DFT (r2SCAN) run on Ti5MoN6 (space group P6_3/mmc) finished: V/N = 9.6 Å3/atom
DFT (r2SCAN) run on (N2H6)(AsF3)F2 (space group Pnn2) finished: V/N = 9.6 Å3/atom
r2SCAN+U run on cubic SrMnO3 finished: V/N = 11.0 Å3/atom [measured: SrMnO3 (P63/mmc): volume = 11.64 Å³/atom (diffraction)]
rev-vdW-DF2 run on tetradymite (Bi2Te2S) finished: V/N = 31.8 Å3/atom [measured: volume = 32.29 Å³/atom (diffraction)]
DFT (r2SCAN) run on V8Ga (space group R-3) finished: V/N = 13.6 Å3/atom
DFT (r2SCAN) run on Ti3GaC2 (space group P63/mmc) finished: V/N = 12.5 Å3/atom
DFT (r2SCAN) run on chalcopyrite ZnGeN2 finished: V/N = 11.4 Å3/atom [measured: ZnGeN2 (Pna21): volume = 11.40 Å³/atom (diffraction)]
DFT (r2SCAN) run on RbBiO2 (space group C2/c) finished: V/N = 21.4 Å3/atom
r2SCAN+U run on Mg4VO5 (space group C2/m) finished: V/N = 9.5 Å3/atom
DFT (r2SCAN) run on cubic Na2WO4 finished: V/N = 13.4 Å3/atom [measured: volume = 13.59 Å³/atom (298 K, diffraction)]
DFT (r2SCAN) run on Sc2Ge2O7 (space group Fd-3m) finished: V/N = 10.1 Å3/atom
r2SCAN+rVV10 run on CaPb3Te4 (space group R-3m) finished: V/N = 33.8 Å3/atom
DFT (r2SCAN) run on cubic perovskite MgSnO3 finished: V/N = 12.6 Å3/atom
DFT (r2SCAN) run on cubic NiAs2 finished: V/N = 15.8 Å3/atom [measured: volume = 16.01 Å³/atom (diffraction)]
DFT (r2SCAN) run on NiGaSn (space group F-43m) finished: V/N = 17.2 Å3/atom
r2SCAN+rVV10 run on MoTeSe (space group P-3m1) finished: V/N = 23.1 Å3/atom